DFT results

compound & space group & case & method & result & measured \\
\hline
Sb$_4$Se$_3$Te$_3$ & Cm & - & r2SCAN+D3(BJ) & a-axis length 20.21 Å; b-axis lattice constant 4.152 Å; lattice parameter c 7.189 Å; calculated density 6.137 g/cm3; nearest-neighbor distance averaged over all atoms 2.914 Å; ∠(a, c) of the conventional cell 96.84 deg & - \\
InPd$_2$Lu$_2$ & - & (100)-oriented film, ~8 Å thick, indexed on the ordered crystal's axes & DFT (PBEsol) & a-axis length 3.574 Å; b-axis lattice constant 7.543 Å; nearest-neighbor distance averaged over all atoms 2.792 Å; geometric thickness (center to center of the outermost atoms) 6.083 Å & - \\
ZrSnTe4 & P-3m1 & Bi substituting for Te (next to 3 Zr), 25% Bi & PBE+D3(BJ) & a-axis length 3.966 Å; lattice parameter c 12.96 Å; doped-site bond distance d$_{avg}$, averaged over the 3 nearest neighbours 3.090 Å; per-atom volume change ΔV/V$_0$ -1.574 % & - \\
Ru$_3$YB$_2$ & P6/mmm & - & DFT (PBEsol) & a-axis length 5.450 Å; lattice parameter c 2.998 Å & a = 5.475, c = 3.027 Å (powder X-ray diffraction) \\
SnGe$_2$N$_4$ & Imma & - & DFT (PBEsol) & a-axis length 6.011 Å; b-axis lattice constant 6.050 Å; lattice parameter c 8.501 Å & - \\
SrPb3 & Pm-3m & - & r2SCAN meta-GGA & a-axis length 5.015 Å; calculated density 9.339 g/cm3; nearest-neighbor distance averaged over all atoms 3.546 Å; average distance from Sr to its 12 nearest neighbors 3.546 Å & - \\
Ga$_2$In$_3$Te$_3$Se$_2$ & C2/m & - & DFT (PBE) & a-axis length 13.45 Å; b-axis lattice constant 5.985 Å; lattice parameter c 9.502 Å; calculated density 6.254 g/cm3; nearest-neighbor distance averaged over all atoms 2.916 Å; ∠(a, c) of the conventional cell 134.6 deg & - \\
Pb$_6$SSe$_3$Te$_2$ & P3m1 & - & DFT (PBEsol) & a-axis length 4.370 Å; lattice parameter c 21.42 Å & - \\